DFT results

formula  symmetry  system  method  remark  work function φ [eV]  experiment
Ba₂CaIn₂Sb₄  C2/m, No. 12  (010) surface, thickness t = 10.2 Å  HSE  -  3.78  -
Cu₅Al₂Si  I4/mmm, No. 139  (100) surface, thickness t = 9.4 Å  r²SCAN  -  4.56  -
FeSi2  P4/mmm  (001) surface, 15.3 Å film  TM  -  5.54  FeSi2 (Cmce): work function = 4.7 eV (film, ultraviolet photoelectron spectroscopy)
WCu4Al3  -  (110) film, about 8 Å thick, with Pt for the outermost Al  GGA-PBEsol  -  4.89  -
LaTi₂Ga₄  I4/mmm, No. 139  (100) surface, thickness t = 10.3 Å  vdW-DF3-opt2  -  4.44  -
NiBiTe  P3m1  (11-20) surface, 8.0 Å film  GGA-PBEsol  -  4.49  -
CaRhSn2  Cmcm  (001) surface, 7.5 Å film  GGA-PBEsol  -  3.98  -
NiPo  P63/mmc  (10-10) surface, 10.8 Å film  GGA-PBEsol  -  4.30  -
NbNi₈  -  (100) film, approx. thickness: 11 Å, orientation: {110} (parent cubic basis), substitution: Pd for outermost Ni  r²SCAN  doubtful  4.75  -
AuAg₈  -  (110) film, approx. thickness: 12 Å, orientation: {100} (parent cubic basis), substitution: Cd for outermost Ag  vdW-DF2  -  4.46  -
ZrCuSn  P6̄m2, No. 187  (112̄0) surface, thickness t = 6.6 Å  vdW-DF2  -  4.05  -
Pt7Ga2Sn  I4/mmm  (100) surface, 4.0 Å film  HSE  -  5.04  -
Pt₂NiAl₄  R3̄m, No. 166  (101̄0) surface, thickness t = 6.0 Å  HISS  -  4.23  -
Nb2MoTe6  C2/m  sheet, 1 layer  HSE06+D3(BJ)  -  4.94  -
Hf₂NiSi₂  C2/m, No. 12  (010) surface, thickness t = 7.7 Å  HSEsol  -  4.32  -
Ti2VSn  P4/mmm  (110) surface, 9.3 Å film  GGA-PBEsol  -  4.54  -
Ca₂Au₂Zn  -  (100) film, ca. 11 Å thick, in the ordered crystal's own setting, outermost Ca sites occupied by Sr  GGA-PBEsol  -  2.67  -
Mg2Ni4C  I41/amd  (001) surface, 16.8 Å film  r²SCAN  -  4.02  -
TaW₅Mo  Fmm2, No. 42  (100) surface, thickness t = 7.9 Å  BEEF-vdW  -  4.40  -
Zr10Ga6N  P-31m  (10-11) surface, 8.7 Å film  BEEF-vdW  -  3.65  -
CoNi3Cu2  -  (0001) film, about 12 Å thick  GGA-PBEsol  -  5.32  -
FeRh₅Ga₄  P4/mmm, No. 123  (110) surface, thickness t = 6.3 Å  BEEF-vdW  -  4.95  -
RuPt  R3̄m, No. 166  (101̄1) surface, thickness t = 7.0 Å  HSE12s  -  5.25  -
Ta6NbCo6  R-3m  (10-11) surface, 12.6 Å film  HSEsol  -  4.32  -
Hf₃Ti₂C₂N₃  Imm2, No. 44  (010) surface, thickness t = 8.9 Å  HSE12  -  2.55  -
ScRh4Ga3  R-3m  (10-10) surface, 3.7 Å film  GGA-PBEsol  -  4.40  -
AgCu₉  C2/m, No. 12  (010) surface, thickness t = 7.2 Å  r²SCAN  -  4.51  -
Pd6CuAl2  Fmmm  (100) surface, 6.0 Å film  BLYP  -  4.29  -
Pd₂CuIn₄  R3̄m, No. 166  (101̄1) surface, thickness t = 10.9 Å  HSEsol  -  3.99  -
CuPtSb  F4̄3m, No. 216  (110) surface, thickness t = 6.4 Å  r²SCAN  doubtful  4.76  -
HfTi₄C₅  I4/m, No. 87  (001) surface, thickness t = 8.7 Å  r²SCAN  -  4.26  -
Sc3Ru2Al  P4/mmm  (101) surface, 6.1 Å film  r²SCAN+SOC  -  3.62  -